[GGA-PBE] Ca2PbBr6 [P-3m1] (remark: without LO-TO splitting): highest phonon wavenumber at q = 0 (without LO–TO splitting) = 183 cm^-1
[MACE-MPA-0 (machine-learned potential)] Ba3P [P6_3/mcm], under 6 GPa (remark: without LO-TO splitting): highest phonon wavenumber at q = 0 (without LO–TO splitting) = 266 cm^-1
[LDA] InTe (indium monotelluride) [P6_3/mmc], +1.6% strain applied along the [11-20] axis (remark: without LO-TO splitting): highest phonon wavenumber at q = 0 (without LO–TO splitting) = 213 cm^-1
[CHGNet 0.3.0 (machine-learned potential)] SnS2, sheet (remark: without LO-TO splitting): highest phonon wavenumber at q = 0 (without LO–TO splitting) = 254 cm^-1
[GGA-PBEsol] BaS2 (barium disulfide) [C2/c], +3% biaxial strain in (001), no Poisson relaxation (remark: without LO-TO splitting): highest phonon wavenumber at q = 0 (without LO–TO splitting) = 453 cm^-1 [experiment: BaS2 (C2/c): highest zone-centre phonon = 474 cm⁻¹ (nanostructure, Raman)]
[PET-OMAD-S (machine-learned potential)] AgCuAl3 [Cm] (remark: without LO-TO splitting): highest phonon wavenumber at q = 0 (without LO–TO splitting) = 337 cm^-1
[PET-OMAD-S (machine-learned potential)] Sc5Nb [Pmm2] (remark: without LO-TO splitting): highest phonon wavenumber at q = 0 (without LO–TO splitting) = 228 cm^-1
[GGA-PBEsol] α-sodium molybdate (remark: without LO-TO splitting): highest phonon wavenumber at q = 0 (without LO–TO splitting) = 896 cm^-1 [experiment: highest zone-centre phonon = 888 cm⁻¹ (cubic spinel, powder, 300 K, Raman spectroscopy)]
[rVV10] graphite (carbon) [P6_3/mmc], +2.25% [1-100]/[11-20] shear strain (remark: without LO-TO splitting): highest phonon wavenumber at q = 0 (without LO–TO splitting) = 1566 cm^-1 [experiment: unstrained C (graphite, P63/mmc): highest zone-centre phonon = 1588 cm⁻¹ (E2u intralayer mode, IR active, infrared reflectance)]
[Stillinger-Weber (force field)] Cd4ZnS2Te3 [R3m] (remark: without LO-TO splitting): highest phonon wavenumber at q = 0 (without LO–TO splitting) = 353 cm^-1
[GGA-PBE] TiRuO4 [P-421m], +1% uniaxial strain along [001] (remark: without LO-TO splitting): highest phonon wavenumber at q = 0 (without LO–TO splitting) = 703 cm^-1
[GGA-PBE] CdSiN2 [R3m] (remark: without LO-TO splitting): highest phonon wavenumber at q = 0 (without LO–TO splitting) = 1041 cm^-1
[GGA-PBE] GaNbC2 [P6_3mc] (remark: without LO-TO splitting): highest phonon wavenumber at q = 0 (without LO–TO splitting) = 806 cm^-1
[GGA-PBE] TaS2 (tantalum disulfide), 2D slab, strained -2.4% along both in-plane axes (remark: without LO-TO splitting): highest phonon wavenumber at q = 0 (without LO–TO splitting) = 394 cm^-1
[GGA-PBEsol] BeZnS2 [R3m], +3% biaxial strain in (0001), no Poisson relaxation (remark: without LO-TO splitting): highest phonon wavenumber at q = 0 (without LO–TO splitting) = 552 cm^-1
[CHGNet 0.3.0 (machine-learned potential)] L10 NiFe, -1.5% strain applied along the [001] axis (remark: without LO-TO splitting): highest phonon wavenumber at q = 0 (without LO–TO splitting) = 149 cm^-1
[GGA-PBEsol] Si5Ge3 [P-43m] (remark: without LO-TO splitting): highest phonon wavenumber at q = 0 (without LO–TO splitting) = 466 cm^-1
[GFN1-xTB (tight binding)] AsGa3N4 [P3m1] (remark: without LO-TO splitting): highest phonon wavenumber at q = 0 (without LO–TO splitting) = 544 cm^-1
[GGA-PBEsol] rock salt indium nitride (remark: without LO-TO splitting): highest phonon wavenumber at q = 0 (without LO–TO splitting) = 278 cm^-1 [experiment: InN (F-43m): highest zone-centre phonon = 457 cm⁻¹ (film, Raman scattering)]
[MACE-MPA-0 (machine-learned potential)] PbCdSnH2 [P3m1] (remark: without LO-TO splitting): highest phonon wavenumber at q = 0 (without LO–TO splitting) = 1340 cm^-1
[GGA-PBEsol] CsPbBr2I [Amm2] (remark: without LO-TO splitting): highest phonon wavenumber at q = 0 (without LO–TO splitting) = 99 cm^-1
[PET-MAD-S 1.6 (machine-learned potential)] zinc blende cadmium telluride [F-43m], in the HgTe lattice (remark: without LO-TO splitting): highest phonon wavenumber at q = 0 (without LO–TO splitting) = 128 cm^-1 [experiment: unstrained CdTe (F-43m): highest zone-centre phonon = 141 cm⁻¹ (Raman scattering)]
[revPBE] Al2NP [R3m], -0.75% biaxial strain in the (0001) plane (remark: without LO-TO splitting): highest phonon wavenumber at q = 0 (without LO–TO splitting) = 622 cm^-1
[MACE-MPA-0 (machine-learned potential)] EuZnS2 [R-3m] (remark: without LO-TO splitting): highest phonon wavenumber at q = 0 (without LO–TO splitting) = 263 cm^-1
[GGA-PBEsol] V3Cr [Fm-3m] (remark: without LO-TO splitting): highest phonon wavenumber at q = 0 (without LO–TO splitting) = 300 cm^-1
[LDA] BN [P-6m2], +2.25% shear strain between [1-100] and [0001] (remark: doubtful: differences from other cells or methods may come from unequal k-meshes, smearings or other settings; without LO-TO splitting): highest phonon wavenumber at q = 0 (without LO–TO splitting) = 1391 cm^-1 [experiment: unstrained BN (hexagonal, AA' stacking, P63/mmc): highest zone-centre phonon = 1366 cm⁻¹ (Raman spectroscopy)]
[PET-OMAD-S (machine-learned potential)] CaCd2P2 [P-3m1] (remark: without LO-TO splitting): highest phonon wavenumber at q = 0 (without LO–TO splitting) = 249 cm^-1
[SevenNet-0 (machine-learned potential)] alpha-gallium nitride, +1.2% isotropic strain within the (0001) plane (remark: without LO-TO splitting): highest phonon wavenumber at q = 0 (without LO–TO splitting) = 629 cm^-1 [experiment: unstrained GaN (P63mc): highest zone-centre phonon = 692 cm⁻¹ (300 K, inelastic x-ray scattering)]
[PBE+D3(BJ)] ZrS2 (zirconium disulfide) [P-3m1], -0.75% isotropic strain within the (0001) plane (remark: without LO-TO splitting): highest phonon wavenumber at q = 0 (without LO–TO splitting) = 330 cm^-1 [experiment: unstrained ZrS2 (1T trigonal (phase I), P-3m1): highest zone-centre phonon = 332.7 cm⁻¹ (powder, Raman scattering)]
[PET-OMAD-S (machine-learned potential)] Sn3SeTe2 [P-3m1], under 4 GPa (remark: without LO-TO splitting): highest phonon wavenumber at q = 0 (without LO–TO splitting) = 151 cm^-1
[SevenNet-0 (machine-learned potential)] Cu2ZnSiO4 [P-3m1] (remark: without LO-TO splitting): highest phonon wavenumber at q = 0 (without LO–TO splitting) = 732 cm^-1
[GGA-PBE] TaWC2 [P4/mmm] (remark: without LO-TO splitting): highest phonon wavenumber at q = 0 (without LO–TO splitting) = 598 cm^-1